Calculated properties

The (11-20) surface of Hf2CoCuGe2 [P3m1] (4.1 Å film) was studied in DFT-PBEsol, where its calculated bandgap equals 0.00 eV.
The (010) surface of Sc6Au5Ga [Cmmm] (21.4 Å film) was studied in DFT-HSE06, where its calculated bandgap equals 0.00 eV.
Within DFT-HSE06, Al2As5BGa2 [R3m, #160] is found to have a calculated bandgap of 0.78 eV.
Zr4FeGa [P4/mcc] was studied in r2SCAN+rVV10, where its calculated bandgap equals 0.00 eV.
Within SG4, the (100) surface of AgCd2AlO4 [I-42m] (12.6 Å film) (remark: doubtful: the gap is so narrow that the bands may be crossed or inverted) is found to have a calculated bandgap of 0.13 eV.
Within DFT-HSE06, Mg6SSe5Te2Zn2 [Fmm2, #42] is found to have a calculated bandgap of 2.47 eV.
Ge4S2SeTe [R3m] was studied in HSEsol, where its calculated bandgap equals 0.59 eV.
A (100)-cut slab of intermetallic LaAu2ZnAl (thickness of about 8 Å, with substitution of the outermost Al by Ga) was studied in DFT-HSE06, where its calculated bandgap equals 0.00 eV.
a (110)-oriented AlAsInSb surface [Pmn21, #31] (thickness t = 7.5 Å) was studied in DFT-HSE06, where its calculated bandgap equals 1.76 eV.
A (0001) film of Fe2Co2Ge (about 12 Å thick (on the ordered crystal's own axes)) was studied in GAM, where its calculated bandgap equals 0.00 eV.
Within DFT-HSE06, the (100) surface of Sr2Ni3 [Immm] (8.4 Å film) is found to have a calculated bandgap of 0.00 eV.
The (100) surface of In4AlSb5 [I-4m2] (4.6 Å film) was studied in DFT-HSE06, where its calculated bandgap equals 1.59 eV.
Within DFT-HSE06, a (001)-cut slab of intermetallic SrZn (thickness of about 12 Å, with substitution of the outermost Zn by Cd) is found to have a calculated bandgap of 0.00 eV.
Within DFT-r2SCAN, a (001)-oriented intermetallic La2PtPd2 surface [Immm, #71] (thickness t = 4.0 Å) is found to have a calculated bandgap of 0.00 eV.
Within DFT-HSE06, a (100)-oriented intermetallic MoCr4 surface [I4/m, #87] (thickness t = 12.9 Å) is found to have a calculated bandgap of 0.00 eV.
Ag7Cu3 [P4/mmm] was studied in DFT-HSE06, where its calculated bandgap equals 0.00 eV.
Co2Ge (dicobalt germanide) [Pnma, #62] was studied in r2SCAN+rVV10, where its calculated bandgap equals 0.00 eV. Experimentally, Co2Ge (hexagonal, P63/mmc) has a band gap of 0 eV (metallic, no gap).
Within DFT-HSE06, YFe4As2 [P42/mnm] is found to have a calculated bandgap of 0.00 eV.
MnP-type palladium monogermanide was studied in DFT-HSE06, where its calculated bandgap equals 0.00 eV.
Within DFT-PBEsol, tantalum niobium germanide (Ta2NbGe2) [P4/mbm, #127] is found to have a calculated bandgap of 0.00 eV.
A (010) slab of Sr2SiO4 (strontium orthosilicate) [Fddd, #70] (thickness t = 12.7 Å) was studied in HISS, where its calculated bandgap equals 4.58 eV.
The (100) surface of SrAg2GeSi [I4mm] (4.4 Å film) was studied in HISS, where its calculated bandgap equals 0.00 eV.
Within HISS+SOC, a (110)-oriented ordered PbS0.5Se0.5 surface [I41/amd, #141] (thickness t = 8.5 Å) is found to have a calculated bandgap of 1.49 eV. Experimentally, bulk PbS0.5Se0.5 (alloy, Fm-3m) has a band gap of 0.33 eV (300 K).
Cd3Hg2STe4 [P1, #1] was studied in vdW-DF2, where its calculated bandgap equals 0.00 eV.